triclinic SbAlTe3 (space group #2) was studied in HSE (remark: doubtful: the gap is so narrow that the bands may be inverted), where its hole conductivity effective mass (directional harmonic mean) equals 0.552 m₀. When undoped CuNb2O6 (phase not stated) is measured, the band gap is 1.9 eV. An Ag-on-Cu substitution in triclinic copper niobate (space group #2) (on 1 of 4 sublattice sites) was studied in HSE (remark: not the ground state; doubtful), where its calculated widest band gap in the vicinity of the Fermi level equals 2.120 eV. A neutral Ni-on-Au antisite defect in trigonal Ni7Au2 intermetallic (space group #162) (supercell of 27 atoms) was studied in r2SCAN+rVV10, where its density of states within about 0.4 eV of the Fermi energy equals 1.137 states/eV per atom, its spin polarization P close to the Fermi level equals -71.71 %, its total spin magnetic moment of the cell equals 17.25 Bohr magnetons and its max. atomic spin moment m_s equals 0.869 Bohr magnetons. As measured, ZnTe (P63mc) has a band gap of 2.3 eV (nanostructure, micro-photoluminescence of single nanowires at room temperature). A Pb-on-Zn substitution in wurtzite zinc telluride (space group #186) (on 1 of 18 sublattice sites) was studied in HSE, where its calculated widest band gap in the vicinity of the Fermi level equals 1.505 eV and its calculated occupied-unoccupied gap equals 1.505 eV. Within HSE, K2Ir2TeSe3 (space group Cm) is found to have a calculated band gap of 1.87 eV. monoclinic VSnS4 (vanadium tin sulfide) (space group #12) was studied in r2SCAN+D3(BJ) (remark: doubtful: it includes the strain energy of another functional's geometry), where its E_f equals -0.71 eV per atom. Within GGA-PBEsol, a (010) slab of monoclinic HfTaNiSi2 (hafnium tantalum nickel silicide) (space group #12) (film thickness 5.7 Å) is found to have a WF of 4.51 eV. As measured, undoped CuGaTe2 (chalcopyrite, I-42d) has a band gap of 1.23 eV. Within BEEF-vdW, Cl substituting for Te in chalcopyrite CuGaTe2 (space group I-42d) (1 in 16) is found to have a calculated widest band gap in the vicinity of the Fermi level of 0.317 eV and a calculated occupied-unoccupied gap of 0.000 eV. tetragonal CaMg14Zr intermetallic (space group #123) was studied in GGA-PBEsol, where its density of states within about 0.4 eV of the Fermi energy equals 0.583 states/eV per atom. Within r²SCAN, Ga substituting for In in Gd4RhIn (space group F-43m) (1 in 4) is found to have an energy of substitution of 0.18 eV. Within optPBE-vdW, a Ni-on-Cr substitution in trigonal Ta3Nb2CrC6 (tantalum niobium chromium carbide) (space group #156) (on 1 of 4 sublattice sites) (remark: doubtful) is found to have a total spin magnetic moment of the cell of 6.299 Bohr magnetons. Within r²SCAN, an I-on-Se substitution in monoclinic SnCdAg2S2Se2 (space group #5) (on 1 of 8 sublattice sites) is found to have a unit-cell parameter a of 13.56 Å, a cell parameter along the b axis of 5.881 Å, a unit-cell edge length c of 5.911 Å, a mean distance between the dopant and its 4 nearest neighbours of 3.012 Å and a per-atom volume change ΔV/V_0 of 2.036 %. monoclinic AlIn4P3SbAs (space group #8) was studied in MACE-MPA-0 (machine-learned potential), where its speed of sound (longitudinal, polycrystalline) equals 4.537 km/s, its polycrystalline shear wave velocity equals 2.357 km/s and its Debye temperature from elastic constants equals 260.3 K. A (100) slab of orthorhombic Al2InNP2 (space group #44) (film thickness 5.6 Å) was studied in r²SCAN, where its VBM depth below vacuum equals 5.60 eV. A sheet of Sr2CaI6 (space group C2/m) (1 layer) was studied in PET-MAD-S 1.6+D3(BJ) (machine-learned potential), where its E_f equals -2.11 eV per atom. Within GGA-PBEsol, a (11-20) slab of hexagonal YAuSi (yttrium gold silicide) (space group #187) (film thickness 10.7 Å) is found to have a density of states within about 0.2 eV of the Fermi energy of 0.617 states/eV per atom.